DFT (PBEsol) gives sodalite-type Mg<sub>4</sub>P<sub>6</sub>N<sub>12</sub>S (remark: without LO-TO splitting) a highest phonon wavenumber at q = 0 (without LO–TO splitting) of 1141 1/cm.
DFT (PBEsol) predicts that V3Zn6Al2Ga (C2/m) (at 2 GPa) (remark: without LO-TO splitting) has a highest phonon wavenumber at q = 0 (without LO–TO splitting) of 363 1/cm.
DFT (PBEsol) gives MoSi (Pm-3m) (remark: without LO-TO splitting) a highest phonon wavenumber at q = 0 (without LO–TO splitting) of 289 1/cm.
BEEF-vdW predicts that CuCd2InSe4 (Cm) (remark: without LO-TO splitting) has a highest phonon wavenumber at q = 0 (without LO–TO splitting) of 188 1/cm.
DFT (PBEsol) gives Sr<sub>2</sub>RuGa (R3m) (under 3 GPa) (remark: without LO-TO splitting) a highest phonon wavenumber at q = 0 (without LO–TO splitting) of 265 1/cm.
DFT-LDA predicts that B2 CoAl (Pm-3m) ([001], [110] shear strain component = +1.5%) (remark: without LO-TO splitting) has a highest phonon wavenumber at q = 0 (without LO–TO splitting) of 363 1/cm.
PET-OMAD-S (machine-learned potential) predicts that TiTaGe<sub>2</sub> (Pmmm) (remark: without LO-TO splitting) has a highest phonon wavenumber at q = 0 (without LO–TO splitting) of 246 1/cm.
PET-OMAD-S (machine-learned potential) gives MgWRh<sub>2</sub> (P4/mmm) (biaxially strained by +1.5% in the (100) plane) (remark: without LO-TO splitting) a highest phonon wavenumber at q = 0 (without LO–TO splitting) of 277 1/cm.
DFT (PBEsol) predicts that Sr3SSe2 (P-3m1) (remark: without LO-TO splitting) has a highest phonon wavenumber at q = 0 (without LO–TO splitting) of 231 1/cm.
HSE06 hybrid DFT predicts that SrIrGe<sub>3</sub> (I4mm) (remark: without LO-TO splitting) has a highest phonon wavenumber at q = 0 (without LO–TO splitting) of 242 1/cm.
HSE06 hybrid DFT predicts that BAl2PAs2 (Immm) (remark: without LO-TO splitting) has a highest phonon wavenumber at q = 0 (without LO–TO splitting) of 368 1/cm.
DFT (PBEsol) predicts that ScBS<sub>3</sub> (C2/m) (remark: without LO-TO splitting) has a highest phonon wavenumber at q = 0 (without LO–TO splitting) of 702 1/cm.
r2SCAN meta-GGA gives monoclinic Gd<sub>2</sub>O<sub>3</sub> (remark: without LO-TO splitting) a highest phonon wavenumber at q = 0 (without LO–TO splitting) of 588 1/cm. Experiment gives Gd2O3 (Ia-3) a highest zone-centre phonon of 569 cm⁻¹ (powder, Raman).
DFT (PBEsol) predicts that Cs<sub>2</sub>AgRhF<sub>6</sub> (Fm-3m) (remark: without LO-TO splitting) has a highest phonon wavenumber at q = 0 (without LO–TO splitting) of 477 1/cm.
DFT (PBEsol) gives half-Heusler HfIrBi (F-43m) (remark: without LO-TO splitting) a highest phonon wavenumber at q = 0 (without LO–TO splitting) of 159 1/cm.
r2SCAN meta-GGA gives Hg<sub>2</sub>Mg<sub>2</sub>Se<sub>3</sub>Te (P-4m2) (biaxially strained by -0.8% in the (100) plane) (remark: without LO-TO splitting) a highest phonon wavenumber at q = 0 (without LO–TO splitting) of 293 1/cm.
SevenNet-0 (machine-learned potential) predicts that Cu<sub>2</sub>CdHfS<sub>2</sub>Se<sub>2</sub> (Fmm2) (remark: without LO-TO splitting) has a highest phonon wavenumber at q = 0 (without LO–TO splitting) of 332 1/cm.
SOGGA predicts that KCuO (I4/mmm) (biaxially strained by +3% in the (001) plane) (remark: without LO-TO splitting) has a highest phonon wavenumber at q = 0 (without LO–TO splitting) of 589 1/cm.
HSE06 hybrid DFT gives VInAsF<sub>6</sub> (P3) (fixed VInSbF<sub>6</sub> cell) (remark: doubtful: it relaxed to a cell whose proportions differ from the given one's by over 8%; without LO-TO splitting) a highest phonon wavenumber at q = 0 (without LO–TO splitting) of 590 1/cm.
MACE-MPA-0 (machine-learned potential) predicts that NaGeNO (Pmmn) (remark: without LO-TO splitting) has a highest phonon wavenumber at q = 0 (without LO–TO splitting) of 590 1/cm.
DFT (PBEsol) gives Ba3La (P-6m2) (on the lattice of Ba3Sr) (remark: without LO-TO splitting) a highest phonon wavenumber at q = 0 (without LO–TO splitting) of 80 1/cm.
DFT (PBEsol) gives Ti<sub>3</sub>TaAl<sub>2</sub>N<sub>2</sub> (P3m1) (remark: without LO-TO splitting) a highest phonon wavenumber at q = 0 (without LO–TO splitting) of 610 1/cm.
HSE06 hybrid DFT gives BaHg<sub>2</sub> (Imma) (remark: without LO-TO splitting) a highest phonon wavenumber at q = 0 (without LO–TO splitting) of 97 1/cm.
MACE-MPA-0 (machine-learned potential) predicts that Sc<sub>3</sub>TiAu<sub>4</sub> (P4/mmm) (remark: without LO-TO splitting) has a highest phonon wavenumber at q = 0 (without LO–TO splitting) of 202 1/cm.